First-principles data

## Ba<sub>2</sub>SiSe<sub>4</sub> [Ama2, No. 40]
r2SCAN results
calculated widest DOS gap near the Fermi level E<sub>F</sub>: 2.991 eV
calculated energy separation between the highest filled and lowest empty states: 2.991 eV

## Sc<sub>2</sub>C<sub>3</sub>N<sub>6</sub> [C2/m, No. 12], neutral missing Sc atom (VSc), 33-atom supercell
HSE06 results
calculated widest DOS gap near the Fermi level E<sub>F</sub>: 1.843 eV
calculated energy separation between the highest filled and lowest empty states: 0.300 eV
total spin magnetic moment of the cell: 3 Bohr magnetons
largest atomic spin magnetic moment: 0.242 Bohr magnetons

## AgCd<sub>2</sub>GaS<sub>4</sub> [Pmn2<sub>1</sub>, No. 31]
PBE0 results
calculated widest DOS gap near the Fermi level E<sub>F</sub>: 2.885 eV
calculated energy separation between the highest filled and lowest empty states: 2.885 eV
measured: optical gap = 2.15 eV (orthorhombic, 300 K)

## Cd2HgZnSe4 [Amm2]
HSE06 results
calculated widest DOS gap near the Fermi level E<sub>F</sub>: 1.061 eV
calculated energy separation between the highest filled and lowest empty states: 1.061 eV

## CsReF6 [R-3], Cl substituting for F, 1 in 18
HSE06 results
remark: doubtful
calculated widest DOS gap near the Fermi level E<sub>F</sub>: 1.775 eV
calculated energy separation between the highest filled and lowest empty states: 1.775 eV
total spin magnetic moment of the cell: 2 Bohr magnetons
largest atomic spin magnetic moment: 1.724 Bohr magnetons

## InGeS3, sheet
HSE06 results
calculated widest DOS gap near the Fermi level E<sub>F</sub>: 1.650 eV
calculated energy separation between the highest filled and lowest empty states: 1.650 eV

## SnPtS<sub>3</sub>Se [Cm, No. 8], neutral S-on-Se antisite defect (SSe), 36-atom supercell
DD-RSH-CAM results
calculated widest DOS gap near the Fermi level E<sub>F</sub>: 1.444 eV
calculated energy separation between the highest filled and lowest empty states: 1.444 eV

## In<sub>4</sub>AlP<sub>4</sub>Sb [I-4m2, No. 119], Se dopant on a P site (SeP) (next to 4 In), sublattice concentration 1/12
HSE06 results
calculated widest DOS gap near the Fermi level E<sub>F</sub>: 0.705 eV
calculated energy separation between the highest filled and lowest empty states: 0.000 eV

## RbCrSe<sub>2</sub> [P-3m1, No. 164], I dopant on a Se site (ISe), sublattice concentration 1/18
M05 results
remark: doubtful
calculated widest DOS gap near the Fermi level E<sub>F</sub>: 1.256 eV
calculated energy separation between the highest filled and lowest empty states: 1.256 eV

## Ca<sub>4</sub>NiO<sub>6</sub> [R-3c, No. 167], Co dopant on a Ni site (CoNi), sublattice concentration 1/4
PBEsol results
calculated widest DOS gap near the Fermi level E<sub>F</sub>: 0.770 eV
calculated energy separation between the highest filled and lowest empty states: 0.000 eV

## Zn<sub>3</sub>GaAlN<sub>4</sub> [Cc, No. 9], neutral Zn-on-Ga antisite defect (ZnGa), 36-atom supercell
Hartree-Fock results
remark: doubtful
calculated widest DOS gap near the Fermi level E<sub>F</sub>: 8.413 eV

## In<sub>6</sub>P<sub>2</sub>As<sub>3</sub>Sb [C2, No. 5], Ge dopant on a P site (GeP) (site 1 of 2), sublattice concentration 1/6
HSE06 results
calculated widest DOS gap near the Fermi level E<sub>F</sub>: 0.254 eV
calculated energy separation between the highest filled and lowest empty states: 0.000 eV

## chalcopyrite CuInTe<sub>2</sub>, Se dopant on a Cu site (SeCu), sublattice concentration 1/8
HSE06 results
calculated widest DOS gap near the Fermi level E<sub>F</sub>: 1.093 eV
calculated energy separation between the highest filled and lowest empty states: 0.000 eV
measured: undoped CuInTe2 (I-42d): band gap = 0.95 eV

## YSc3In2N6 [C2], Hg substituting for In (site 1 of 2), 16.7% Hg
HISS results
remark: doubtful: differences from other cells or methods may come from unequal k-meshes, smearings or other settings
calculated widest DOS gap near the Fermi level E<sub>F</sub>: 1.786 eV
calculated energy separation between the highest filled and lowest empty states: 0.000 eV
total spin magnetic moment of the cell: 1 Bohr magnetons
largest atomic spin magnetic moment: 0.176 Bohr magnetons

## MoOCl<sub>3</sub> [C2, No. 5]
SCAN0 results
remark: doubtful
calculated widest DOS gap near the Fermi level E<sub>F</sub>: 2.803 eV

## Tl<sub>5</sub>Te<sub>2</sub>Br [I4/mcm, No. 140]
HSE06 results
calculated widest DOS gap near the Fermi level E<sub>F</sub>: 0.533 eV
calculated energy separation between the highest filled and lowest empty states: 0.533 eV

## K<sub>3</sub>AuSn<sub>4</sub> [Pmmn, No. 59], Sb dopant on a Sn site (SbSn) (site 2 of 2), sublattice concentration 1/16
PBEsol results
remark: doubtful
calculated widest DOS gap near the Fermi level E<sub>F</sub>: 0.208 eV

## β-BeH<sub>2</sub>O<sub>2</sub>, As dopant on an O site (AsO) (site 2 of 2), sublattice concentration 1/16
HSE06 results
calculated widest DOS gap near the Fermi level E<sub>F</sub>: 2.071 eV
calculated energy separation between the highest filled and lowest empty states: 2.071 eV
total spin magnetic moment of the cell: 1 Bohr magnetons

## Ga<sub>2</sub>AlPSb<sub>2</sub> [I-4m2, No. 119], Sn dopant on a Sb site (SnSb), sublattice concentration 1/10
HSE06 results
calculated widest DOS gap near the Fermi level E<sub>F</sub>: 0.808 eV
calculated energy separation between the highest filled and lowest empty states: 0.000 eV

## β-TaNO [P21/c], Zr substituting for Ta, 1 in 8
HSE06 results
calculated widest DOS gap near the Fermi level E<sub>F</sub>: 2.833 eV
calculated energy separation between the highest filled and lowest empty states: 0.000 eV
measured: undoped TaNO (P21/c): band gap = 2.5 eV (approximate value)

## orthorhombic AgCNS, vanadium dopant on an Ag site, sublattice concentration 1/8
HISS results
remark: doubtful
calculated widest DOS gap near the Fermi level E<sub>F</sub>: 1.876 eV
measured: AgCNS (C2/c): band gap = 3.4 eV (powder, nanostructure, diffuse reflectance)

## RbK2TeH [P4/mmm], Cs substituting for Rb, 12.5% Cs
HSE06 results
remark: doubtful
calculated widest DOS gap near the Fermi level E<sub>F</sub>: 3.426 eV
calculated energy separation between the highest filled and lowest empty states: 3.426 eV

## NaLiTe [P-62m, No. 189], Bi dopant on a Te site (BiTe) (next to 6 Li and 3 Na), x_Bi = 11.1%
DD-RSH-CAM results
remark: doubtful: the k-mesh, or the interpolation on it, may be too coarse
calculated widest DOS gap near the Fermi level E<sub>F</sub>: 1.825 eV

## WCl4 [C2/m]
PBE0-1/3 results
remark: doubtful
calculated widest DOS gap near the Fermi level E<sub>F</sub>: 2.431 eV